Q: What does DFT-HSE06 give for Zn<sub>2</sub>STe (No. 160)?
A: The theoretical E<sub>g</sub> (direct) is 1.195 eV.

Q: What does DFT-PBEsol give for CsCuF<sub>3</sub> (No. 127) (remark: doubtful)?
A: The C<sub>44</sub> is 24.23 GPa, the Poisson's ratio from the Hill-averaged bulk and shear moduli is 0.258, the v<sub>L</sub> (polycrystal) is 3.334 km s⁻¹, the S-wave velocity of the polycrystalline material is 1.903 km s⁻¹ and the Debye characteristic temperature from elastic data is 248.6 K.

Q: What does PET-OMat-S (machine-learned potential) give for La<sub>2</sub>Co<sub>17</sub> (No. 166)?
A: The G<sub>VRH</sub> is 56.72 GPa, the isotropic Young's modulus in the Voigt–Reuss–Hill (VRH) scheme is 147.6 GPa, the C<sub>11</sub> is 204.8 GPa, the C<sub>12</sub> is 98.70 GPa, the C<sub>13</sub> is 75.50 GPa and the C<sub>33</sub> is 205.3 GPa.

Task: estimate the DFT-r2SCAN result for ZnN<sub>2</sub> (No. 12).
Answer: heat of formation 0.27 eV per atom

Q: What does DFT-r2SCAN give for Pt<sub>5</sub>ZnP (No. 123)?
A: The length of lattice vector a is 3.891 Å, the unit cell dimension c is 6.949 Å, the crystallographic density D<sub>x</sub> is 16.92 g/cm³, the mean nearest-neighbour (NN) spacing is 2.521 Å, the shortest Pt–X distance (X in the first shell) is 2.429 Å and the d<sub>max</sub> from Pt to its first coordination shell is 2.805 Å.

Task: estimate the N12-SX result for GaGeTe<sub>3</sub> (No. 162).
Answer: theoretical E<sub>g</sub> (direct) 0.731 eV

Task: estimate the DD-r2SCANH result for C<sub>6</sub>H<sub>4</sub>ClNO (No. 4).
Answer: theoretical E<sub>g</sub> (direct) 3.431 eV

Experiment gives KNbO3 (Amm2) a volume of 12.94 Å³/atom (diffraction).
Task: estimate the DFT-PBEsol result for orthorhombic KNbO<sub>3</sub>.
Answer: volume per atom 12.8 A^3/atom

Q: What does DFT-r2SCAN give for Li<sub>4</sub>CrFe<sub>3</sub>O<sub>8</sub> (No. 10) (-2.4% biaxial strain in the (001) plane)?
A: The volume per atom is 8.7 A^3/atom.

Task: estimate the DFT-HSE06 result for Nb<sub>6</sub>MoPd (No. 65) (at 12 GPa).
Answer: theoretical E<sub>gap</sub> 0.00 eV

Q: What does r2SCAN+rVV10 give for HfNbZrS<sub>6</sub> (No. 146)?
A: The electronic density of states near the Fermi level (within about 0.2 eV) is 0.486 states/eV per atom, the G<sub>VRH</sub> is 28.52 GPa, the isotropic Young's modulus in the Voigt–Reuss–Hill (VRH) scheme is 69.48 GPa, the C<sub>11</sub> is 150.6 GPa, the C<sub>12</sub> is 30.95 GPa and the C<sub>13</sub> is 9.05 GPa.

Task: estimate the DFT-PBEsol result for ZnSnBi<sub>2</sub> (No. 123) (remark: doubtful: it relaxed to a cell whose proportions differ from the given one's by over 8%).
Answer: heat of formation 0.14 eV per atom